- Ta2Ba3Se9 (P21/c, monoclinic): rev-vdW-DF2 lattice parameter a 7.332 Å, b lattice parameter 12.376 Å, cell parameter along the c axis 17.573 Å, unit-cell angle β 97.33 deg [lab value: a = 7.358, b = 12.374, c = 17.593 Å (monoclinic Ba3TM2Se9 type, 273 K, single-crystal XRD, on the paper's own axes)]
- bismuth selenide iodide (BiSeI) (Pnma, orthorhombic): r²SCAN calculated band gap 1.89 eV [lab value: band gap 1.29 eV (powder, diffuse reflectance)]
- Sn2LiAs2 (R-3m, rhombohedral): rev-vdW-DF2 E_form -0.28 eV per atom
- L12 Pd3La (Pm-3m, cubic): PBE0 E_form -1.01 eV per atom
- LBO (LBO): r2SCAN+D4 lattice parameter a 8.338 Å, b lattice parameter 7.326 Å, cell parameter along the c axis 5.179 Å [lab value: a = 8.444, b = 7.377, c = 5.189 Å (173 K, diffraction, on the paper's own axes)]
- K2S (Fm-3m), on the r2SCAN+rVV10 structure: QSGW with the vertex calculated smallest direct band-gap energy E_g,dir 4.81 eV
- zirconium tin carbide MAX phase: PBE+D3 cell volume per atom 17.6 Å^3/atom
- cubic europium difluoride: GGA-PBEsol net magnetization 2.33 Bohr magnetons per atom
- BiAgP2Se6 (R-3, rhombohedral), r2SCAN+rVV10 optimized structure: DD-RSH-CAM with spin-orbit coupling calculated band gap 1.79 eV [lab value: band gap 1.6 eV (an indirect gap, at 20 K, by optical transmission, on a thin flake)]
- chalcopyrite ZnGeP2 (I-42d): revPBE+D3 E_form -0.17 eV per atom [lab value: formation enthalpy -96.7 kJ/mol, or -0.251 eV/atom]
- beta-NaFeO2-type lithium indium sulfide: vdW-DF2 cell volume per atom 24.4 Å^3/atom [lab value: volume 22.43 Å³/atom (diffraction)]
- V6O13 (C2/m): rVV10 E_form -2.53 eV per atom [lab value: formation enthalpy -4420 kJ/mol (298 K)]
- rubidium tetrachloroaurate(III) (RbAuCl4) (C2/c, monoclinic), r2SCAN+rVV10 optimized structure: HISS calculated smallest direct band-gap energy E_g,dir 3.83 eV
- rocksalt tin monotelluride (Fm-3m, cubic): r²SCAN cohesive energy 3.03 eV per atom [lab value: cohesive energy 568 kJ/mol, or 2.94 eV per atom (heats of formation)]
- rhodium triarsenide (RhAs3) (Im-3, cubic): vdW-DF-cx E_form -0.42 eV per atom
- perovskite KCuF3 (I4/mcm): MS2 (remark: without LO-TO splitting) highest phonon wavenumber at q = 0 (without LO–TO splitting) 502 cm-1
- cobalt(II) carbonate (CoCO3) (R-3c, rhombohedral): B3LYP cell volume per atom 9.7 Å^3/atom [lab value: volume 9.39 Å³/atom (diffraction)]
- pyrite-type silicon diphosphide: OFR2 E_form -0.15 eV per atom
- cotunnite-type thorium(IV) sulfide: HSE06+D3 calculated smallest direct band-gap energy E_g,dir 1.56 eV
- manganese(II) tungstate (MnWO4) (P2/c, monoclinic): GGA-PBE cell volume per atom 11.6 Å^3/atom [lab value: volume 11.50 Å³/atom (diffraction)]
- LuCd4O10B3 (Cm, monoclinic), structure relaxed at the r²SCAN level: r2SCAN0 calculated band gap 4.83 eV
- AuBe5-type Ni5Zr: rev-vdW-DF2 v_L 6.03 km/s, transverse acoustic velocity 3.22 km/s, Debye temperature 464 K [lab value: Debye temperature 485 K (AuBe5 type)]
- Fe2YbO4 (R-3m, rhombohedral): HSE06+D3 (remark: D3 may have made this false) net magnetization 0.14 Bohr magnetons per atom
- MnNa2Ge2Se6 (I4/mcm, tetragonal): r2SCAN+rVV10 calculated band gap 1.57 eV [lab value: optical gap 1.93 eV (an indirect gap, at an unstated temperature, by UV-vis-NIR spectroscopy)]
- osmium sesquisilicide (Os2Si3) (Pbcn, orthorhombic): r2SCAN+rVV10, corrected for spin-orbit coupling E_form -0.42 eV per atom [lab value: formation enthalpy -49.5 kcal/mol (298 K)]
- Heusler MnFe2Si: vdW-DF2 (remark: in its own antiferromagnetic order) net magnetization 0.00 Bohr magnetons per atom [lab value: saturation moment per atom 0.55 μB (polycrystal, 3 K, vibrating sample magnetometry)]
- chalcopyrite MgSiP2 (I-42d): LDA calculated band gap 1.12 eV [lab value: band gap 2.34 eV (chalcopyrite, UV-vis-NIR transmittance)]
- CA2 (CaAl4O7) (C2/c, monoclinic): revPBE E_form -2.89 eV per atom [lab value: formation enthalpy -4004 kJ/mol (298 K)]
- lithium triniobate (LiNb3O8) (P21/c, monoclinic): r2SCANh ion-clamped dielectric constant 4.87
- hcp magnesium metal: revPBE+D3 cell volume per atom 21.2 Å^3/atom [lab value: volume 23.24 Å³/atom (diffraction)]
- Sr2Bi2O5 (Pnma): r2SCANh cell volume per atom 18.9 Å^3/atom
- spinel tricobalt tetraoxide: GGA-PBE elastic stiffness c33 300 GPa, elastic stiffness c44 91.8 GPa, elastic stiffness c66 91.8 GPa